Computed values

When CdMnTe2 [No. 8] is calculated with vdW-DF-cx+U, the max. atomic spin moment m_s is 4.574 Bohr magnetons.

When SrNi3O4 [Pm-3n] (on the lattice of CaNi3O4) is calculated with DFT-HSE06, the max. atomic spin moment m_s is 0.000 Bohr magnetons.

We ran LDA+U on FeWO4Cl [Pmmn] (spins up-up-down-down) and found that its max. atomic spin moment m_s is 3.830 Bohr magnetons and its relative energy ΔE (FM start = 0) is -6.619 meV per Fe atom.

We ran DFT-r2SCAN on KLiMnO2 [No. 12] ((010)-layered antiferromagnetic order) and found that its max. atomic spin moment m_s is 4.360 Bohr magnetons and its energy relative to the FM-initialized state is -0.11 meV per Mn atom.

When ordered Hf0.5Ti0.5Br3 [No. 162] ((11-20) plane strained biaxially by +1.5%) is calculated with rev-vdW-DF2 (remark: doubtful: the k-mesh, or the interpolation on it, may be too coarse), the max. atomic spin moment m_s is 0.522 Bohr magnetons.

When Sc2V2O7 [No. 12] (ferromagnetic order) is calculated with SCAN, the max. atomic spin moment m_s is 1.026 Bohr magnetons.

We ran revM06 on Mn2GeBr6 [No. 162] (P-31m configuration, 33% heteroatomic pairs) and found that its max. atomic spin moment m_s is 4.618 Bohr magnetons.

When MnSe [No. 164] ((0001) plane strained biaxially by +1%) is calculated with r2SCAN+rVV10, the max. atomic spin moment m_s is 4.302 Bohr magnetons, the median optical excitation energy is 5.258 eV, the strain energy E_s is 1.723 meV atom⁻¹ and the ⟨σ_∥⟩ (tension positive) is 1.066 GPa.

When Ni2SiO4 spinel (uniaxial strain ∥ [111]: -1.5%, transverse dimensions constant) is calculated with MVS, the max. atomic spin moment m_s is 1.669 Bohr magnetons. Experiment gives unstrained Ni2SiO4 (Pnma) an ordered moment of 2.03 μB (for Ni, 2 K, neutron powder diffraction).

When C8H5NiS5 [No. 4] is calculated with r2SCAN+D3(BJ), the max. atomic spin moment m_s is 0.448 Bohr magnetons.

We ran DFT-r2SCAN on BaLa2FeS5 [No. 140] ((101)-layered antiferromagnetic order) and found that its max. atomic spin moment m_s is 3.265 Bohr magnetons and its total energy with respect to the ferromagnetically initialised solution is 84.47 meV per Fe atom.

When CoFeBi2O8 [No. 65] ((100) plane strained biaxially by +0.75%) is calculated with DFT-HSE06, the max. atomic spin moment m_s is 2.453 Bohr magnetons.

We ran DFT-PBEsol on alpha-MnSO4 ((001) plane strained biaxially by -1.2%) and found that its max. atomic spin moment m_s is 4.078 Bohr magnetons, its strain energy E_s is 1.437 meV atom⁻¹ and its ⟨σ_∥⟩ (tension positive) is -1.605 GPa. Experimentally, unstrained MnSO4 (orthorhombic, Cmcm) has an ordered moment of 4.8 μB (for Mn, 4.2 K).

When Y2Ru2O7 pyrochlore ([001] axis strained uniaxially by -1.5%) is calculated with DFT-HSE06 (remark: doubtful: the cells may be in different spin or electronic states, so their differences needn't come from the stated change), the max. atomic spin moment m_s is 0.064 Bohr magnetons. Measurements on unstrained Y2Ru2O7 (cubic pyrochlore, Fd-3m) find an ordered moment of 1.36 μB (for Ru, neutron powder diffraction).

When UIrGa5 [P4/mmm] is calculated with PBEsol+SOC, the max. atomic spin moment m_s is 1.286 Bohr magnetons and the maximum absolute local orbital moment is 1.230 Bohr magnetons.

When BaCoSeSO8 [No. 8] (parallel magnetic moments) is calculated with DFT-r2SCAN, the max. atomic spin moment m_s is 2.702 Bohr magnetons.

We ran BLYP on SrCrF6 [No. 166] and found that its max. atomic spin moment m_s is 1.838 Bohr magnetons.

We ran HSE06+D3(BJ) on VPtTe4 [No. 10] and found that its max. atomic spin moment m_s is 1.961 Bohr magnetons.

We ran DFT-HSE06 on GdVO4 [No. 141] ((100) plane strained biaxially by -0.75%) and found that its max. atomic spin moment m_s is 6.843 Bohr magnetons.

We ran PBEsol+U on Li2UTe3 [C2/m] and found that its max. atomic spin moment m_s is 2.450 Bohr magnetons.

When Ca2FeO3Br [No. 129] is calculated with HSE06+D3(BJ) (remark: not the ground state), the max. atomic spin moment m_s is 4.015 Bohr magnetons.

When Ag2CoSiTe4 [I-42m] (+2.4% biaxial strain in the (001) plane) is calculated with mBEEF, the max. atomic spin moment m_s is 2.322 Bohr magnetons.

When MnHfF6 [No. 225] (++−− spin pattern) is calculated with r2SCAN0, the max. atomic spin moment m_s is 4.685 Bohr magnetons and the relative total energy (ferromagnetic start = 0) is -0.792 meV per Mn atom.

When ZnCuMo2O8 [No. 2] (at 16 GPa) is calculated with PBEsol+SOC, the max. atomic spin moment m_s is 0.515 Bohr magnetons and the maximum absolute local orbital moment is 0.050 Bohr magnetons.

We ran DFT-PBEsol on PbVF6 [No. 148] (in the PbMoF6 lattice) (remark: doubtful) and found that its max. atomic spin moment m_s is 0.773 Bohr magnetons.

When FeIn2SnO6 [No. 148] ((10-11)-layered antiferromagnetic order) is calculated with HISS, the max. atomic spin moment m_s is 3.591 Bohr magnetons.

When TiHf2VO8 [No. 21] is calculated with HSEsol, the max. atomic spin moment m_s is 0.873 Bohr magnetons.

We ran MN12-SX on FeCl2F6 [No. 148] and found that its max. atomic spin moment m_s is 2.784 Bohr magnetons.

We ran DFT-r2SCAN on Sn2FeTe2F2 [P-4m2] and found that its max. atomic spin moment m_s is 3.265 Bohr magnetons.

When CdCoAl4O8 [No. 216] (in the CoCuAl4O8 lattice) is calculated with r2SCAN+rVV10, the max. atomic spin moment m_s is 2.516 Bohr magnetons.

We ran DFT-r2SCAN on K2MnGeF6 [No. 148] ((0001) plane strained biaxially by +2%) and found that its max. atomic spin moment m_s is 4.589 Bohr magnetons, its strain energy E_s is 3.307 meV atom⁻¹ and its ⟨σ_∥⟩ (tension positive) is 1.961 GPa.

When PbNiC2O6 [No. 166] is calculated with LAK, the max. atomic spin moment m_s is 1.753 Bohr magnetons.